Calculated properties

formula  symmetry  system  experiment  method  remark  result
tetragonal ScGeTaO₆  P4₂nm  lead substitutional on scandium, 1 out of 4  -  HSE06 hybrid DFT  -  calculated gap between filled and empty levels 0.000 eV
Cu2ZnSnS4  I-42m  P substituting for Cu, 1 in 8  -  HISS  -  calculated widest gap near the Fermi level 0.479 eV; calculated gap between filled and empty levels 0.479 eV
orthorhombic TiNi  Pnma  -  TiNi (P21/m): volume = 13.70 Å³/atom (diffraction)  r2SCAN meta-GGA  -  volume 13 Å³ per atom
(100) tetragonal SnIrBaGe surface  P4/nmm  t_film = 6.3 Å  -  HSE06 hybrid DFT  -  work function 2.8 eV
(101̄1) trigonal PdRh surface  P3̄m1  t_film = 9.1 Å  -  DFT (PBEsol)  -  density of states within about 0.2 eV of the Fermi level 1.871 states/eV per atom
cubic CoNb₃  Pm3̄n  neutral niobium on the cobalt site, 32-atom supercell, Nb-rich conditions  -  PET-MAD-S 1.6 (machine-learned potential)  -  formation energy 0.4 eV
monoclinic AlSc₅YN₇  Cm  neutral yttrium on the scandium site (site 4 of 5), supercell size: 28 atoms  -  DFT (PBEsol)  -  calculated gap between filled and empty levels 0.065 eV
Sb2SSeTe  C2/m  sheet, 1 layer  -  r2SCAN+D3(BJ)  -  mean distance to the nearest neighbour 2.823 Å; height between the outermost atoms 7.034 Å; lattice constant a 4.061 Å; lattice constant b 7.015 Å
tetragonal Y₃Mg₄Sr  P4/mmm  cadmium substitutional on magnesium, 1 out of 16  -  HSE06 hybrid DFT  doubtful: it includes the strain energy of another functional's geometry  substitution energy -0.6 eV
tetragonal Cu₃AuPd₄  P4/mmm  zinc substitutional on copper (site 2 of 3), 1 out of 12  -  vdW-DF-C09  -  density of states within about 0.4 eV of the Fermi level 0.749 states/eV per atom
CaGeO₃ wollastonite  -  iron substitutional on germanium (site 3 of 3), 1 out of 6  -  HLE16  doubtful  calculated widest gap near the Fermi level 1.407 eV
Zr4GaSi  I422  Al substituting for Ga, 1 in 4  -  DFT (PBEsol)  -  substitution energy 0.6 eV